formula & space group & case & theory & remark & polycrystalline transverse sound velocity [km/s] & θD from elastic constants [K] & experiment \\
\hline
CdSbTe₂Cl & C2/m & - & HSE12 & - & 1.459 & 151.8 & - \\
CdFe₂O₄ & Imma & - & HSE03 & - & 3.348 & 493.3 & - \\
Ca₂NiPdO₆ & R3̄ & R-3 order with 100% unlike pairs & PET-MAD-S 1.6 (machine-learned potential) & - & 3.308 & 484.0 & - \\
Ga₄BP₅ & I4̄m2 & - & r2SCAN & - & 4.028 & 503.2 & - \\
Au2Al2SeS3 & C2 & - & r2SCAN & - & 1.737 & 206.3 & - \\
Gd₂Ag₂In & P4/mbm & - & HSE06 & - & 1.833 & 209.1 & - \\
Zr3IrCoNiAl3 & P-62c & - & SevenNet-0 (machine-learned potential) & - & 1.703 & 225.8 & - \\
In₄Al₃P₆Sb & R3m & - & r2SCAN & - & 3.042 & 346.4 & - \\
Ba₅Mg & Cmmm & - & PBEsol & - & 1.345 & 120.0 & - \\
MgTiO₃ & Cmcm & - & r2SCAN & - & 4.087 & 641.2 & MgTiO3 (R-3): Debye temperature 687 K (from elastic constants, from the density and sound velocities measured by Liebermann); MgTiO3 (ilmenite structure, R-3): transverse speed of sound 4.49 km/s (polycrystal) \\
Ta₂W₂Co & I4/mmm & - & HSE06 & not the ground state & 2.680 & 354.2 & - \\
Ce₃ZnN & P4/mmm & on the lattice of La3ZnN & PBEsol & - & 1.880 & 215.9 & - \\